Calculations on a sheet of MgI2 (R-3m) (1 layer) with HISS yield a calculated lowest direct bandgap of 5.568 eV and a mh* (harmonic average over directions) of 0.589 mₑ.

With r2SCAN, we obtain for an Al₅P₂Sb₃(112̄0) slab (R3m) (film thickness 6.2 Å) an ionization potential (IP) of 5.3 eV.

With HSE06, we obtain for CePdP (P63/mmc) an electronic DOS in a window of about ±0.2 eV centered on the Fermi energy of 0.173 states/eV per atom, a spin polarisation near the Fermi level of 44.38 % and a highest spin magnetic moment among all atomic sites of 0.992 Bohr magnetons.

Calculations on a (112̄0)-cut slab of Rb₂YScS₄ (thickness t ≈ 8 Å) with r2SCAN yield an ionization potential (IP) of 4.6 eV.

With HSE06, we obtain for a Mn₂NiAl₃(110) slab (P4/mmm) (film thickness 3.9 Å) a calculated band-gap energy of 0.0 eV.

With r2SCAN, we obtain for a SrAgP(112̄0) slab (P6₃/mmc) (film thickness 4.4 Å) a surface energy of 0.9 J m⁻².

Calculations on CaMg₂Tl₄Al₂ (C2/m) with r2SCAN yield an E_form of 0.0 eV/atom.

With PBEsol, we obtain for an aluminum-on-gallium substitution (Al_Ga) in Fe₆GaSi (P4/mmm) (1 out of 4) a unit-cell parameter a of 3.953 angstrom, a cell parameter along the c axis of 5.611 angstrom, a ⟨d⟩ from the doped site to its 8 NNs of 2.454 angstrom and an atomic volume change ΔΩ/Ω0 of -0.085 %.

With r2SCAN, we obtain for a KGdTe₂(101̄0) slab (R3̄m) (film thickness 7.7 Å) a net magnetic moment μ of 1.8 Bohr magnetons per atom.

With r2SCAN+D3(BJ)-ATM, we obtain for a sheet of Y2GeCl2 a conduction band minimum below the vacuum level of 4.0 eV.

Calculations on a FrTlCl₃(110) slab (Fm3̄m) (film thickness 7.8 Å) with HSE06 yield an ionization potential (IP) of 7.0 eV.

Calculations on a neutral yttrium-on-zirconium antisite (Y_Zr) in YZr₂Cu₉ (R3̄m) (36-atom supercell) with r2SCAN yield an average outward movement of the atoms coordinating the defect site of 0.034 angstrom and a maximum host-atom displacement of 0.197 angstrom.

With HSE06, we obtain for Zr7C2N5 (P-1) an electronic DOS in a window of about ±0.4 eV centered on the Fermi energy of 0.249 states/eV per atom.

Calculations on a lead-on-ruthenium substitution (Pb_Ru) in RuSn₂ (I4/mcm) (1 out of 8) with SOGGA11 yield an electronic DOS in a window of about ±0.4 eV centered on the Fermi energy of 0.474 states/eV per atom.

With HSE06+D3(BJ), we obtain for a sheet of HfSeTe (P21/m) (1 layer) a calculated band-gap energy of 0.5 eV.

With HSEsol, we obtain for Ti₃V₂Al (Cmmm) an electronic DOS in a window of about ±0.4 eV centered on the Fermi energy of 0.906 states/eV per atom, a G_VRH of 32.20 GPa, a Young's modulus E in the Hill approximation of 89.86 GPa, a Hill-averaged Poisson ratio of 0.396, a longitudinal acoustic velocity (polycrystalline average) of 6.077 km/s and a polycrystalline shear wave velocity of 2.526 km/s.

Calculations on a ScZrPtPd(110) slab (F4̄3m) (film thickness 9.3 Å) with MS1 (remark: doubtful: it includes the strain energy of another functional's geometry) yield a surface energy of 1.3 J m⁻².

Calculations on iridium trifluoride (IrF₃) (R3̄c) with r2SCAN yield an E_form of -1.5 eV/atom. As measured, it has a formation enthalpy of -1013 kJ/mol for Ir2F6 (0 K).

Calculations on a Ti₄Al₅(110) slab (I4/mmm) (film thickness 18.3 Å) with OFR2 (remark: doubtful: it includes the strain energy of another functional's geometry) yield a surface energy of 1.9 J m⁻².

Calculations on SnSe₅ (C2/m) with r2SCAN+D3(BJ) yield an E_form of -0.1 eV/atom.

Calculations on a CdHg₃ZnTe₅(100) slab (Imm2) (film thickness 9.1 Å) with PET-OMAD-S+D3(BJ) (machine-learned potential) yield a surface energy of 0.4 J m⁻².

With r2SCAN+rVV10, we obtain for NiAu₂In (P4/mmm) an electronic DOS in a window of about ±0.4 eV centered on the Fermi energy of 0.443 states/eV per atom.

Calculations on an indium substitutional (In_Te) in tellurium (Te) (Pm3̄m) (1 out of 64) with rev-vdW-DF2 yield an electronic DOS in a window of about ±0.4 eV centered on the Fermi energy of 0.571 states/eV per atom.

With r2SCAN, we obtain for V substituting for Ti in Ti2MoCo (Fm-3m) (1 in 16) an electronic DOS in a window of about ±0.4 eV centered on the Fermi energy of 0.831 states/eV per atom.

With MACE-MPA-0 (machine-learned potential), we obtain for a FeIr₂(100) slab (C2/m) (film thickness 18.6 Å) (remark: not the ground state) a surface energy of 2.9 J m⁻².

Calculations on a palladium-on-platinum substitution (Pd_Pt) in Hf₅Co₂Pt (Fmmm) (1 out of 4) with PBEsol yield an electronic DOS in a window of about ±0.4 eV centered on the Fermi energy of 1.059 states/eV per atom.

Calculations on a rhenium-on-vanadium substitution (Re_V) in alpha-zinc orthovanadate (1 out of 4) with r2SCAN yield a net magnetic moment of the simulation cell (spin only) of 2 Bohr magnetons.

With PET-MAD-S 1.6 (machine-learned potential), we obtain for the (100) surface of Sc2AlN3 (P21/m) (16.0 Å film) a surface energy of 3.8 J m⁻².

With r2SCANh, we obtain for a bismuth-on-tin substitution (Bi_Sn) in CdGa₂SnAs₄ (I4̄2m) (1 out of 5) (remark: doubtful) a net magnetic moment of the simulation cell (spin only) of 1 Bohr magnetons.

With PBEsol, we obtain for a neutral vacant indium site (Va_In) (site 1 of 2) in ScInN₂ (Pmmm) (24-atom supercell) (remark: doubtful: the moment doesn't fit the electron count, so bands are partly filled on this k-mesh) a net magnetic moment of the simulation cell (spin only) of 1.404 Bohr magnetons and a highest spin magnetic moment among all atomic sites of 0.306 Bohr magnetons.

Calculations on a neutral Zn vacancy (9-fold site) in Sr3Zn8Ga3 (P-1) (28-atom cell) with vdW-DF-cx yield an electronic DOS in a window of about ±0.4 eV centered on the Fermi energy of 0.413 states/eV per atom.

Calculations on a cobalt-on-yttrium substitution (Co_Y) in Ba₂YMoO₆ (Fm3̄m) (1 out of 4) with HSE06 yield an electronic DOS in a window of about ±0.4 eV centered on the Fermi energy of 0.123 states/eV per atom, a net magnetic moment of the simulation cell (spin only) of 0.000 Bohr magnetons and a highest spin magnetic moment among all atomic sites of 2.177 Bohr magnetons.